Computed values

RbInS$_2$ (No. 122) | PET-OMAD-S (machine-learned potential) | energy of formation: -0.92 eV/atom
Sn$_4$ZrSe$_{10}$ (No. 164) | LDA (remark: doubtful: it includes the strain energy of another functional's geometry) | energy of formation: -0.52 eV/atom
macedonite (PbTiO$_3$) | PBEsol | energy of formation: -2.42 eV/atom; vs expt.: formation enthalpy -1194 kJ/mol (298 K, Kubaschewski's thermochemical tables)
Li$_4$Mn$_5$Ni$_3$O$_{16}$ (No. 8) | PBE+U | energy of formation: -1.79 eV/atom
rock-salt LaSe | r2SCAN | energy of formation: -2.27 eV/atom; vs expt.: formation enthalpy -398.5 kJ/mol (298.15 K, derived from measured atomisation enthalpy, Knudsen effusion mass spectrometry)
Sn$_3$ZrSe$_6$Te$_2$ (No. 6) | PBE+D3(BJ) | energy of formation: -0.50 eV/atom
Mn2Ni4HgGe (R-3m) | PBE | energy of formation: -0.08 eV/atom
NbWS$_2$Se$_2$ (No. 6) | PBE (remark: doubtful: it includes the strain energy of another functional's geometry) | energy of formation: -0.79 eV/atom
Ag3Br2I (I4/mmm) | PBE+D3 (remark: doubtful: it includes the strain energy of another functional's geometry) | energy of formation: -0.43 eV/atom
W$_2$IrNi (No. 47) | PBE | energy of formation: -0.11 eV/atom
Y$_3$Sc$_2$InN$_6$ (No. 10) | r2SCAN (remark: doubtful: it includes the strain energy of another functional's geometry) | energy of formation: -1.65 eV/atom
BiVO$_4$ (No. 65) | PBE | energy of formation: -1.65 eV/atom
Sr$_2$Ca$_2$Bi$_2$O (No. 44) | SevenNet-0 (machine-learned potential) | energy of formation: -1.50 eV/atom
orthorhombic PtSi | AM05 (remark: doubtful: it includes the strain energy of another functional's geometry) | energy of formation: -0.74 eV/atom; vs expt.: formation enthalpy -120 kJ/mol (298.15 K)
MgGeN2 (P3m1) | PBE+D3(BJ) | energy of formation: -0.45 eV/atom
GeSc$_2$SeTe$_3$ (No. 44) | PET-MAD-S 1.6 (machine-learned potential) | energy of formation: -1.04 eV/atom
InB$_5$N$_6$ (No. 156) | PBE+D3(BJ) | energy of formation: -0.55 eV/atom
Ta$_3$NbO$_{10}$ (No. 8) | SCAN (remark: doubtful: it includes the strain energy of another functional's geometry) | energy of formation: -2.99 eV/atom
PbSnO$_2$S (No. 123) | PBE | energy of formation: -0.87 eV/atom
WMoO$_6$ (No. 123) | r2SCAN (remark: doubtful: it includes the strain energy of another functional's geometry) | energy of formation: -2.11 eV/atom
hexagonal Ni$_2$In | revTPSS | energy of formation: -0.04 eV/atom
In5AlAs6 (Cm) | PET-OMat-S (machine-learned potential) | energy of formation: -0.26 eV/atom
TiVO$_4$ (No. 119), started as Pmn21 | r2SCAN | energy of formation: -2.93 eV/atom
TiTa$_2$NbSi$_8$ (No. 25) | MACE-MPA-0 (machine-learned potential) | energy of formation: -0.43 eV/atom
TaSiC$_2$ (No. 156) | r2SCAN (remark: doubtful: it includes the strain energy of another functional's geometry) | energy of formation: -0.07 eV/atom
Y$_3$InS$_3$Se$_3$ (No. 160) | LDA | energy of formation: -1.67 eV/atom
Hg5Se2Te3 (Cm) | MACE-MPA-0+D3(BJ) (machine-learned potential) | energy of formation: -0.13 eV/atom
Hf$_2$Zr$_3$O$_{10}$ (No. 166) | SevenNet-l3i5+D3(BJ) (machine-learned potential) | energy of formation: -3.43 eV/atom
BaSnO2 (R3m) | MACE-MPA-0 (machine-learned potential) | energy of formation: -1.95 eV/atom
Ni3Ga2Sb2 (C2/m) | PBE | energy of formation: -0.24 eV/atom
WNb$_3$Se$_4$Te$_4$ (No. 156) | rVV10 | energy of formation: -0.45 eV/atom
MgCd$_2$HgSe$_4$ (No. 25) | PBEsol (remark: doubtful: it includes the strain energy of another functional's geometry) | energy of formation: -0.63 eV/atom